Computed values

## monoclinic nickel palladium silicide (Ni3PdSi4) in P21/m
DFT-r2SCAN results
elongation of the Wulff shape: 1.11
flatness of the Wulff construction: 1.08
largest {hkl} Wulff area fraction: 13.8 %
average surface energy γ_avg of the Wulff particle: 1.63 J m⁻²
ΔE_f (5 nm particle): -0.299 eV atom⁻¹
Wulff crystal sphericity: 0.94

## monoclinic lutetium scandium manganese silicide (LuSc3Mn4Si4) in Pm, (101) face
DFT-r2SCAN results
γ_surf: 1.57 J m⁻²

## orthorhombic yttrium tungsten oxide (YWO4) in Cmmm
a search for hops corrected in HSE06 (with a learned potential, which alone relaxed some or all structures) results
remark: here with no correction for the supercell's size
HSE06 migration barrier of interstitial Cu along the lowest-energy path: 0.264 eV

## LaCuOSe in P4/nmm, (103) surface
DFT-r2SCAN results
γ_surf: 0.74 J m⁻²

## Y3GaN2 in P63/mmc
r2SCAN+rVV10 results
modulus of elasticity in shear: 75 GPa
Young's modulus: 185 GPa

## orthorhombic La2SiO4Se in Pbcm
DFT-HSE06 results
calculated minimum direct band gap: 3.83 eV
calculated fundamental gap including spin–orbit effects: 3.72 eV
crystal density: 5.77 g/cm^3
formation energy ΔE_cp relative to the most competing phases: -24 meV/atom
measured: density 5.813 g/cm³ (orthorhombic, single crystal, 111 K, calculated from X-ray cell)

## orthorhombic hafnium tin oxide (HfSnO4) in Cmmm, carriers: electrons
DFT-HSE06 results
minimum eigenvalue of the electron effective mass tensor at the HSE06 level: 0.34 m₀
m_e* (HSE06, heaviest direction): 0.43 m₀
assured DOS mass m_d* for electrons from HSE06: 0.36 m₀
N_v*K* (electrons, HSE06): 1
assured electron Fermi-surface complexity factor N_v*K* at the HSE06 level: 1
smallest HSE06 direct gap between the first and second conduction bands near the band edge: 2.09 eV

## tetragonal zirconium copper germanide (Zr4CuGe) in I422
DFT-r2SCAN results
surface energy of the most stable facet and termination: 1.79 J m⁻²

## CsNi2In9 in P6/mmm
r2SCAN+rVV10 results
crystal density: 7.38 g/cm^3
formation energy ΔE_cp relative to the most competing phases: -1 meV/atom
crystal binding energy relative to isolated atoms: 3.08 eV atom⁻¹
electronic density of states at the Fermi level N(E_F): 0.27 per eV per atom

## triclinic Fe15Pt40In intermetallic in P1
DFT-r2SCAN results
V/N: 14.8 Å³ per atom

## orthorhombic MgGeN2 in Pna21
DFT-HSE06 results
calculated E_gap: 4.14 eV
measured: MgGeN2 (Pna21): band gap 4.28 eV (film, optical transmittance)

## triclinic Hf15PtC8N8 in P1
DFT-PBEsol results
calculated E_gap: 0.00 eV

## orthorhombic ErFeIr intermetallic in Imma, (100) face
DFT-r2SCAN results
γ_surf: 2.03 J m⁻²

## RbZnScSe3 in Cmcm
DFT-r2SCAN results
V/N: 26.8 Å³ per atom

## orthorhombic strontium iodide (SrI2) in Pbca
DFT-r2SCAN results
modulus of elasticity in shear: 9 GPa
Young's modulus: 24 GPa

## Cu2TiSe3 in C2/m
DFT-r2SCAN results
V/N: 19.5 Å³ per atom

## cubic GdCu4Hg intermetallic in F-43m, (210) face
DFT-r2SCAN results
γ_surf: 1.53 J m⁻²

## triclinic lithium vanadium oxide (Li3V5O10) in P1
r2SCAN+U results
calculated minimum direct band gap: 0.67 eV

## rhombohedral Y2Ni3Zn intermetallic in R-3m
DFT-r2SCAN results
K_0: 113 GPa

## orthorhombic CaRhBi intermetallic in Pnma, (101) face
DFT-PBEsol results
γ_surf: 0.81 J m⁻²

## monoclinic Mn4FeGa intermetallic in C2/m
DFT-PBEsol results
K_0: 179 GPa

## AlGeO3 in P-31m
DFT-r2SCAN results
self-trapped hole level depth: 1.15 eV
E_ST (hole): 0.228 eV

## cubic RhSbTe in P213
DD-r2SCANH with spin-orbit coupling results
E_g^dir − E_g (DD-r2SCANH): 0.24 eV

## monoclinic Sr2Pt(OH)8 in P21/c
DFT-HSE06 results
V/N: 9.6 Å³ per atom

## rhombohedral magnesium manganese oxide (Mg8Mn3O11) in R-3m
DFT-HSE06 results
calculated minimum direct band gap: 4.12 eV
crystal density: 4.16 g/cm^3
formation energy ΔE_cp relative to the most competing phases: 20 meV/atom

## Ca2Al3Ge in Cm
DFT-r2SCAN results
formation energy: -0.39 eV atom⁻¹

## monoclinic nickel cobalt oxide (Ni2Co3O8) in C2/m
DFT-r2SCAN results
formation energy: -1.16 eV atom⁻¹

## hexagonal zirconium aluminum carbide (Zr4AlC3) in P63/mmc, V_Al^{0}, Al-rich
DFT-r2SCAN results
formation energy E_f: 2.44 eV

## delafossite CuInO2 in R-3m, (01-12) surface
the study of adsorption in HSE06 (starting from r2SCAN's structures) results
OH adsorption energy (HSE06): 0.64 eV

## V2Al3 in C2/m
DFT-r2SCAN results
magnetic moment: 0.00 μB/atom

## monoclinic yttrium niobium carbide (Y2Nb2C3) in C2/m
DFT-r2SCAN results
modulus of elasticity in shear: 109 GPa
Young's modulus: 264 GPa

## tetragonal PmAgBi2 intermetallic in P4/nmm
DFT-r2SCAN results
remark: −0.82 eV on another face
oxygen adsorption energy calculated with the r²SCAN functional: -0.369 eV